At the HSE12s level, HfS4Se2Ta2 in P-3m1 shows a computed band gap of 0.00 eV.
At the OFR2 level, AgAuTe2 in P3m1 shows a volume of 29.4 Å³ per atom.
According to SevenNet-0 (machine-learned potential), KAgGa2S4 in I-42m has an energy of formation of -0.68 eV per atom.
According to LDA, V4SiS8 in F-43m (on the lattice of V4SiSe8) has a density of states within about 0.4 eV of the Fermi level of 0.631 states/eV per atom, a spin polarisation near the Fermi level of 6.06 % and a largest spin moment on one atom of 0.445 μB.
According to HSE06, intermetallic MnCo in Pm-3m (+1.2% biaxial strain in the (110) plane) has a net moment of 2.85 μB per atom.
According to r²SCAN, SrPbHf2O6 (strontium lead hafnium oxide) in Imm2 (+1% uniaxial strain along [001]) has a volume of 13.9 Å³ per atom.
According to SevenNet-0+D3(BJ) (machine-learned potential), GaSeF in P21/m has a bulk modulus of 18 GPa.
At the optPBE-vdW level, intermetallic SrMgIn2 in Fm-3m shows a bulk modulus of 32 GPa.
At the GGA-PBEsol level, LiNbO3-type MgO3Si (remark: without LO-TO splitting) shows a top optical phonon of 832 cm⁻¹. Experiment gives MgO3Si (R-3) a highest zone-centre phonon of 802 cm⁻¹ (powder, 293 K, Raman spectroscopy).
At the HISS level, Pb2CrO4 (lead chromium oxide) in I4/mmm shows a computed band gap of 0.00 eV.
At the SCAN level, LaRh2P2 in I4/mmm shows a computed band gap of 0.00 eV.
At the revTPSS level, Mo in Im-3m (+1.6% biaxial strain in the (111) plane) shows a computed band gap of 0.00 eV. Experimentally, unstrained Mo (Im-3m) has a band gap of 0 eV (a metal, no gap).